Calculated properties

- VSrSi2O7 (No. 11), niobium on the vanadium site, 1 out of 4: LDA+U (remark: doubtful: the run may have ended in a false, metastable or unconverged electronic or spin state) calculated widest gap in the density of states around E_F 2.329 eV, calculated occupied-unoccupied gap 0.190 eV
- Ga10Al6PSe13S2 (P3m1), middle pair: r2SCAN+D4 calculated widest gap in the density of states around E_F 0.532 eV, calculated occupied-unoccupied gap 0.532 eV
- Y2CaSe4 (No. 74), bismuth on the selenium site (4-fold site), 1 out of 32: DD-r2SCANH calculated widest gap in the density of states around E_F 1.457 eV, calculated occupied-unoccupied gap 1.457 eV, M_tot per cell 1 μB, largest local spin magnetic moment μ_spin 0.342 μB
- CuLaO3 (No. 40), hafnium on the lanthanum site, 1 out of 6: PBEsol+U calculated widest gap in the density of states around E_F 0.625 eV, calculated occupied-unoccupied gap 0.000 eV
- Cs5HBr4 (No. 69), chlorine on the bromine site (site 2 of 2), 1 out of 12: DD-r2SCANH (remark: doubtful: the cells may differ in a second way, such as a distortion that only some of them made, so their differences needn't come from the stated change) calculated widest gap in the density of states around E_F 5.388 eV, calculated occupied-unoccupied gap 5.388 eV
- AgBO2 (C2/m), Zn substituting for B, 1 in 8: r2SCAN calculated widest gap in the density of states around E_F 1.847 eV
- Zn6S3Se2Te (P3m1), neutral Zn vacancy (site 6 of 6), 36-atom cell: PBEsol calculated widest gap in the density of states around E_F 1.033 eV, calculated occupied-unoccupied gap 0.000 eV
- FeKFCl2 (No. 123): HSE06 (remark: doubtful) calculated widest gap in the density of states around E_F 4.125 eV
- ZnLu2O4 (No. 12), neutral lutetium self-interstitial, calculated in a cell of 28 atoms: HSE06 calculated widest gap in the density of states around E_F 1.011 eV, calculated occupied-unoccupied gap 1.011 eV, M_tot per cell 1 μB, largest local spin magnetic moment μ_spin 0.056 μB
- Cu2NaK3As2 (No. 6), magnesium on the sodium site, 1 out of 4: r2SCAN calculated widest gap in the density of states around E_F 1.125 eV, calculated occupied-unoccupied gap 0.000 eV
- HgMg2S3 (No. 43), antimony on the mercury site, 1 out of 4: HSE06 calculated widest gap in the density of states around E_F 1.306 eV, calculated occupied-unoccupied gap 1.306 eV, M_tot per cell 1 μB, largest local spin magnetic moment μ_spin 0.487 μB
- AgNi2IO6 (R3), neutral Ni-on-Ag antisite, 40-atom cell: HSE06 (remark: doubtful) calculated widest gap in the density of states around E_F 1.089 eV, calculated occupied-unoccupied gap 0.000 eV, M_tot per cell 9 μB, largest local spin magnetic moment μ_spin 1.724 μB
- CsGdS2 (P63/mmc): DD-r2SCANH calculated widest gap in the density of states around E_F 3.339 eV, calculated occupied-unoccupied gap 3.339 eV, largest local spin magnetic moment μ_spin 7.029 μB
- Al3GaN4 (No. 4), silicon on the gallium site, 1 out of 4: PBEsol calculated widest gap in the density of states around E_F 3.596 eV, calculated occupied-unoccupied gap 0.000 eV; vs measured: Al3GaN4 (alloy, P63mc): band gap = 5.2 eV (film, doped, 295 K, photoluminescence)
- hexagonal InYO3 (No. 185), copper on the indium site, 1 out of 6: PBEsol+U (remark: doubtful) calculated widest gap in the density of states around E_F 1.179 eV; vs measured: undoped InYO3 (P63cm): band gap = 3.8 eV (powder, diffuse reflectance edge)
- AlGa2AsSb2 (No. 3), tin on the antimony site (site 3 of 3), 1 out of 8: HSE06 (remark: doubtful) calculated widest gap in the density of states around E_F 0.498 eV, M_tot per cell 0.000 μB, largest local spin magnetic moment μ_spin 0.000 μB
- Zn4Cd2MgO7 (No. 8): LDA calculated widest gap in the density of states around E_F 0.757 eV, calculated occupied-unoccupied gap 0.757 eV
- ε-MoO3: RS-DDH calculated widest gap in the density of states around E_F 3.640 eV, calculated occupied-unoccupied gap 3.640 eV; vs measured: MoO3 (Pnma): band gap = 2.9 eV (direct)
- Al4Ga3P4As3 (No. 160): B3LYP calculated widest gap in the density of states around E_F 2.464 eV, calculated occupied-unoccupied gap 2.464 eV
- Ga3As2Sb (P-4m2), neutral As-on-Sb antisite, 24-atom cell: HSEsol calculated widest gap in the density of states around E_F 0.666 eV, calculated occupied-unoccupied gap 0.666 eV
- Sc5Cu5O13 (P1): HSE06 (remark: doubtful) calculated widest gap in the density of states around E_F 0.598 eV, calculated occupied-unoccupied gap 0.508 eV
- In2AlP3 (Pm), Zn substituting for Al (site 2 of 2), 1 in 4: AK13 calculated widest gap in the density of states around E_F 2.357 eV, calculated occupied-unoccupied gap 0.000 eV
- Cu2RbI3 (No. 62), cesium on the rubidium site, 1 out of 8: HSE06 calculated widest gap in the density of states around E_F 3.488 eV, calculated occupied-unoccupied gap 3.488 eV
- chalcopyrite GaAgSe2 (No. 122), tin on the gallium site, 1 out of 8: r2SCAN calculated widest gap in the density of states around E_F 0.468 eV, calculated occupied-unoccupied gap 0.000 eV; vs measured: undoped GaAgSe2 (I-42d): band gap = 1.8 eV (powder, optical band gap)